Simulation summary

At the SCAN0 level, ordered In0.5Ga0.5N (P-4m2) (-1% biaxial strain in the (100) plane) shows a computed smallest direct gap of 2.260 eV. Experimentally, In0.5Ga0.5N (alloy, wurtzite, P63mc) has a band gap of 1.75 eV (film, 295 K, optical absorption). According to r2SCAN+D4, AgAlSe2SiTe2 (C2) has a mean electronic relative permittivity of 7.351 and a long-wavelength refractive index (mean over directions) of 2.711. At the r2SCAN level, AgP2Se2Tl3 (P-4m2) (remark: doubtful) shows a mean lattice thermal conductivity at 300 K of 2.113 W/(m K), a lattice thermal conductivity across the c axis at 300 K of 2.449 W/(m K) and a mean lattice thermal conductivity at 300 K with a single isotope of each element of 2.120 W/(m K). According to PBEsol, ZnNiP (I4/mmm) has a volume of 12.8 Å³ per atom.